First-principles data

rock salt VO
functional: SCAN
volume per atom: 9.7 Å^3/atom
measured: volume = 8.57 Å³/atom (diffraction)

double perovskite Ca$_2$AlTaO$_6$
functional: GGA-PBE
static dielectric constant: 24.2
measured: Ca(Al0.5Ta0.5)O3 (alloy, perovskite, P21/c): static permittivity = 20 (ceramic, microwave frequency)

tetragonal KO2 in I4/mmm
functional: PET-OMATPES (a learned potential that was trained on r²SCAN), at its own relaxed structure and not DFT's
volume per atom: 16.7 Å^3/atom
measured: volume = 18.16 Å³/atom (diffraction)

vacancy-ordered double perovskite Cs2SnBr6 in Fm-3m
functional: HSE06+D3
computed minimum direct band gap: 2.46 eV

ZnTa2O6 in P42/mnm
functional: BLYP
formation enthalpy: -2.67 eV atom⁻¹

ScCo$_2$ in Fd-3m
functional: vdW-DF-cx
spin moment at the Sc site: 0.20 Bohr magnetons
spin moment at the Co site: 0.99 Bohr magnetons

CrCl$_2$ in Pnnm
functional: HSEsol
volume per atom: 22.8 Å^3/atom
measured: volume = 23.00 Å³/atom (diffraction)

rock salt SmS, 4f in valence
functional: HSE
net magnetic moment μ: 3.00 μB/atom

alpha-K$_2$Hg$_3$Sn$_2$S$_8$, geometry: r2SCAN-rVV10
functional: G₀W₀@HSE06
computed minimum direct band gap: 3.47 eV

alpha-Li$_3$N, single point on the r2SCAN geometry
functional: HSE
computed minimum direct band gap: 2.23 eV

KI in Fm-3m
functional: HSE06+D3
elastic stiffness coefficient c$_{33}$: 40.1 GPa
elastic stiffness coefficient c$_{44}$: 3.4 GPa
elastic stiffness coefficient c$_{66}$: 3.4 GPa
measured: C44 = 3.7 GPa (295 K)

SrMn2As2 in P-3m1
functional: vdW-DF3-opt2
spin moment at the Mn site: 3.42 Bohr magnetons
measured: ordered moment = 3.6 μB (trigonal CaAl2Si2-type, for Mn, neutron diffraction)

distorted rutile MoO$_2$
functional: r²SCANh
spin moment at the Mo site: 0.48 Bohr magnetons

KSi$_2$P$_3$ in C2/c
functional: revTPSS
volume per atom: 22.6 Å^3/atom
measured: volume = 22.44 Å³/atom (296 K, diffraction)

GdMnO$_3$ in Pnma
functional: PBE0
computed electronic band gap: 2.95 eV
measured: optical gap = 1.2 eV (roughly, taken as an indirect gap, at an unstated temperature, from a Tauc plot of absorption, on a sol-gel sample)

B1 CaSe
functional: OFR2
lattice constant a: 5.866 Å
measured: a = 5.92 Å (cF8)

barringerite (Fe$_2$P)
functional: r²SCAN0
formation enthalpy: -0.25 eV atom⁻¹
measured: formation enthalpy = -160.3 kJ/mol (298 K, relative to white phosphorus)

L21 Ni$_2$VGa
functional: vdW-DF-cx
spin moment at the Ni site: 0.00 Bohr magnetons
spin moment at the V site: 0.00 Bohr magnetons

Cs$_2$HgSn$_3$Se$_8$ in P2$_1$2$_1$2$_1$
functional: LDA
formation enthalpy: -0.57 eV atom⁻¹

apatite Ca$_5$(PO$_4$)$_3$F
functional: vdW-DF2
formation enthalpy: -3.21 eV atom⁻¹
measured: formation enthalpy = -13744 kJ/mol for Ca10(PO4)6F2 (fluoroapatite, single crystal, 298 K)

NiAs-type MnAs
functional: PBE+U
spin moment at the Mn site: 4.25 Bohr magnetons
spin moment at the As site: 0.31 Bohr magnetons
measured: ordered moment = 3.4 μB (NiAs type, for Mn), ordered moment = 0.23 μB (NiAs type, for As, antiparallel to Mn moment, ferromagnetic state, neutron diffraction)

CrCl3 in C2/m
functional: B3LYP
remark: it relaxed far from the starting structure
computed minimum direct band gap: 4.21 eV
measured: optical gap = 3.1 eV (monoclinic layered, optical transmission)

Cu3SbSe4 in I-42m
functional: GGA-PBE
volume per atom: 23.4 Å^3/atom
measured: volume = 22.59 Å³/atom (diffraction)

α-SnS
functional: B3LYP
static dielectric constant: 12.6
measured: static permittivity = 32 (orthorhombic, distorted NaCl)

CaZnOS in P6$_3$mc
functional: HSE06+D3
volume per atom: 16.8 Å^3/atom

CdI2-type MnI$_2$
functional: LDA
spin moment at the Mn site: 4.22 Bohr magnetons
measured: ordered moment = 4.6 μB (CdI2 type, for Mn, helimagnetic phase)

Bi$_2$MnTe$_4$ in R-3m
functional: r²SCAN
volume per atom: 33.2 Å^3/atom
measured: volume = 31.69 Å³/atom (diffraction)

Ti$_3$SiC$_2$ MAX phase
functional: LAK
net magnetic moment μ: 0.00 μB/atom

WB$_4$ in P6$_3$/mmc
functional: PBEsol, at 300 K with vibrations, on the crystal relaxed again in that
volume per atom: 8.3 Å^3/atom

α-Sm
functional: r²SCAN+D4
longitudinal sound speed: 2.94 km/s
transverse sound velocity: 1.74 km/s
Debye temperature θ$_D$: 176 K
measured: longitudinal speed of sound = 2.875 km/s (293 K), transverse speed of sound = 1.618 km/s (293 K), Debye temperature = 169 K (calorimetric)

Tl$_2$Te in C2/c
functional: vdW-DF-cx
computed electronic band gap: 0.36 eV

Ce$_{15}$B$_8$N$_{25}$ in R-3c
functional: PBE+D3
formation enthalpy: -1.46 eV atom⁻¹